cadmium(II) sulfide (I-4m2), Li_i⁰ center, under -0.5% of biaxial strain in the (001) plane, 32-atom cell, S-rich; PBE+D3(BJ) (remark: doubtful: it includes the strain energy of another functional's geometry); formation energy -0.6 eV
MoSi2C3 (P3m1), neutral Si-on-C antisite (next to 3 Mo and 1 Si), 24-atom cell, from the pure elements; PET-OMat-S (machine-learned potential); formation energy 1.4 eV
AuAg2InO2 (P21/m); r²SCAN; ΔHf -0.2 eV atom⁻¹
TaMo2 (Cmcm), (001) surface, 9.0 Å film; GGA-PBEsol; E_vac − EF 4.6 eV
Hg3SeTe2 (P3m1), Va_Te⁰ center (site 1 of 2), 24-atom cell; DFT-LDA; calculated energy separation between the highest filled and lowest empty states 0.000 eV
Sb2Se3 (Pnma), sheet, 1 layer; PBE+D3(BJ); cleaving energy 0.6 J m-2
Pb2ZnO3 (P4mm), Tl substituting for Pb (site 1 of 4), 12.5% Tl; DFT-LDA; calculated energy separation between the highest filled and lowest empty states 0.000 eV
Ag2ReCl6 (R-3), Va_Re⁰ center, 36-atom cell; HSE (remark: not the ground state; doubtful); calculated largest energy gap near the Fermi level 0.696 eV
silicon carbide (Pmma), P_Si center (next to 4 C), 1 in 16; GGA-PBEsol; ΔE_sub 1.5 eV
beta-Si3N4 (P63/m), O substituting for N (site 2 of 2), 4.17% O; GGA-PBEsol; calculated largest energy gap near the Fermi level 4.168 eV; calculated energy separation between the highest filled and lowest empty states 0.000 eV; vs experimental value: undoped Si3N4 (amorphous): band gap 5.0 eV (approximate value)
wurtzite indium(III) antimonide (P63mc); PET-OMAD-S (machine-learned potential); volume 35 A^3/atom; vs experimental value: InSb (F-43m): volume 34.12 Å³/atom (diffraction)
In2Cu3ScO6 (C2/m); GGA-PBEsol; minimum distance between any two atoms 1.821 Å
ordered W0.5Mo0.5O3 (P4cc); r²SCAN (remark: doubtful); electron effective mass 0.29 m₀
Co3ZnSi5 (P3m1), (11-20) surface, 5.7 Å film; GGA-PBE; γ_surf 1.5 J m-2
GeSiCSn(11-20) surface (R3m), 3.8 Å film; GGA-PBEsol; ionization energy 4.9 eV
FeNi(001) surface (P2/m), 22.6 Å film; GGA-PBE; γ_surf 2.0 J m-2